{"formula": "α-CsCl", "sg": "Pm-3m", "xc": "GGA-PBE", "bulk modulus [GPa]": 14, "experiment": "bulk modulus 18 GPa (CsCl structure, 298 K, adiabatic)"}
{"formula": "Gd2CuO4 (gadolinium cuprate)", "sg": "I4/mmm", "xc": "HSE06+D3", "remark": "in its own antiferromagnetic order", "total magnetic moment per atom [μB per atom]": 0.00}
{"formula": "Rb3Sb2Br9", "sg": "P-3m1", "xc": "PBE+D3", "length of lattice vector a [Å]": 7.787, "cell parameter along the c axis [Å]": 9.652, "experiment": "a = 7.939, c = 9.718 Å (diffraction)"}
{"formula": "SnBa2CsS4Cl", "sg": "P2_1/c", "xc": "HSE", "length of lattice vector a [Å]": 10.034, "lattice parameter b [Å]": 8.927, "cell parameter along the c axis [Å]": 12.705, "β [degrees]": 90.99}
{"formula": "Nb3Br8 (triniobium octabromide)", "sg": "R-3m", "xc": "PBE+D3", "formation energy from the elements [eV atom⁻¹]": -0.92}
{"formula": "ZrW2O8 (zirconium tungstate)", "sg": "P2_13", "xc": "r²SCAN", "elastic modulus C33 [GPa]": 155, "elastic modulus C44 [GPa]": 27.4, "elastic modulus C66 [GPa]": 27.4, "experiment": "C44 26.2 GPa (alpha, cubic, single crystal, 300 K, pulse-echo ultrasound)"}
{"formula": "Heusler AlVMn2", "xc": "BLYP", "Mn spin magnetic moment ms [μB]": 1.39, "V spin magnetic moment ms [μB]": 0.76, "experiment": "ordered moment 1.5 μB (for Mn, give or take 0.3, by neutron diffraction), ordered moment 0.9 μB (for V, by neutron diffraction)"}
{"formula": "C15 yttrium dialuminide", "xc": "r2SCAN0", "formation energy from the elements [eV atom⁻¹]": -0.61, "experiment": "formation enthalpy -151 kJ/mol, or -0.523 eV/atom (298 K)"}